formula & space group & system & experiment & functional & remark & result \\
\hline
orthorhombic AgCNS & Pnnm & Pb at the Ag position, site fraction 1/8 & AgCNS (C2/c): band gap = 3.4 eV (powder, nanostructure, diffuse reflectance) & HSE12s & - & calculated maximum bandgap in the neighbourhood of the Fermi energy 2.484 eV; calculated E_gap (HOMO-LUMO) 1.049 eV; net spin magnetic moment per cell 1 μB; max. atomic spin moment m_s 0.165 μB \\
TaMo2Si6(100) surface & C2/m & d_slab = 5.9 Å & - & DFT-PBEsol & - & WF 5.0 eV \\
Ba2SrCl6(100) surface & Immm & d_slab = 10.1 Å & - & DFT-HSE06 & - & surface energy per unit area 0.2 J m⁻² \\
CoPS (cobalt phosphosulphide) & P2_1/c & (110) facet, d_slab = 11.3 Å & - & SevenNet-l3i5 (machine-learned potential) & - & surface energy per unit area 1.2 J m⁻² \\
Hf5MnRh4 & P4/mmm & (110) surface, 6.8 Å film & - & DFT-r2SCAN & doubtful & surface energy per unit area 1.7 J m⁻² \\
Mg2La8In(001) surface & C2/m & d_slab = 15.2 Å & - & r2SCAN+SOC & - & surface energy per unit area 0.9 J m⁻² \\
WRu4Al3 & I4/mmm & neutral Al-site vacancy (site 2 of 2), calculated in a cell of 32 atoms & - & r2SCAN+D3(BJ) & - & DOS near E_F (about ±0.4 eV) 0.512 states/eV per atom \\
BaPtZn3 & I4mm & - & - & PET-OMAD-S (machine-learned potential) & - & elastic stiffness c44 28.44 GPa; Poisson's ratio (Voigt–Reuss–Hill average) 0.354; polycrystalline P-wave velocity 3.219 km/s; transverse elastic wave velocity in the polycrystal 1.532 km/s; elastic Debye temperature θ_D 186.8 K \\
WRuCuNi & Pmmm & - & - & MACE-MPA-0 (machine-learned potential) & - & volume per atom 13 A^3/atom \\
TaTi2O6 & P42/mnm & (001) surface, 17.9 Å film & - & DFT-r2SCAN & - & average nearest-neighbour interatomic distance 1.919 angstrom; extent of the slab's atomic coordinates along the surface normal 16.45 angstrom; shortest nearest-neighbor distance 1.859 angstrom \\
ordered In0.25Ga0.75P0.875As0.125 & R3m & Sn at the Ga position (site 5 of 6), site fraction 1/18 & - & optB86b-vdW & doubtful: it includes the strain energy of another functional's geometry & substitution energy E_sub 1.5 eV \\
CsTlTe(11-20) surface & P3m1 & d_slab = 7.5 Å & - & DFT-r2SCAN & - & valence band maximum below the vacuum level 3.4 eV \\
SnSe2 & - & Bi substituting for Se in a sheet, 1 in 24 & - & DFT-PBEsol & - & substitution energy E_sub 1.8 eV \\
Y2SiSe(10-10) surface & R-3m & d_slab = 7.0 Å & - & DFT-r2SCAN & - & WF 3.8 eV \\
Y4Cu2ZnGa & R-3m & neutral Zn-on-Y antisite (next to 4 Cu, 3 Ga and 1 Zn), 32-atom cell & - & DFT-HSE06 & - & DOS near E_F (about ±0.4 eV) 0.513 states/eV per atom \\
In2GaAl3Sb6 & Pmm2 & Ge at the Al position (site 1 of 2), site fraction 1/6 & - & DFT-PBEsol & doubtful & substitution energy E_sub 0.9 eV \\
TiWN(110) surface & I4_1md & d_slab = 8.9 Å & - & DFT-r2SCAN & - & average nearest-neighbour interatomic distance 2.004 angstrom; extent of the slab's atomic coordinates along the surface normal 7.587 angstrom; shortest nearest-neighbor distance 1.861 angstrom \\
chalcopyrite-type zinc silicon diphosphide & - & Sn at the Si position, 25% Sn substitution & ZnSiP2 (chalcopyrite, I-42d): band gap = 2.1 eV (earlier experiments on single crystals) & GW (G0W0@r2SCAN) & - & calculated maximum bandgap in the neighbourhood of the Fermi energy 1.942 eV; calculated E_gap (HOMO-LUMO) 1.942 eV \\
perovskite gadolinium orthochromite(100) surface & - & d_slab = 11.0 Å & - & DFT-r2SCAN & not the ground state & max. atomic spin moment m_s 6.940 μB \\
SrRhO6I & P312 & - & - & DFT-HSE06 & - & lattice constant a 5.183 angstrom; c 5.394 angstrom; volumetric mass density 5.472 g/cm³; average nearest-neighbour interatomic distance 1.973 angstrom; shortest nearest-neighbor distance 1.888 angstrom \\
Nb3WMo2(010) surface & Cm & d_slab = 4.8 Å & - & DFT-HSE06 & - & WF 3.7 eV \\
RuIr2Co2(10-11) surface & R-3m & d_slab = 9.1 Å & - & DFT-PBEsol & - & WF 5.0 eV \\
AgCu & P4/mmm & - & - & DFT-HSE06 & - & calculated band gap E_g 0.0 eV \\
WPd3(100) surface & Pmmn & d_slab = 9.0 Å & - & rev-vdW-DF2 & - & DOS near E_F (about ±0.2 eV) 0.850 states/eV per atom \\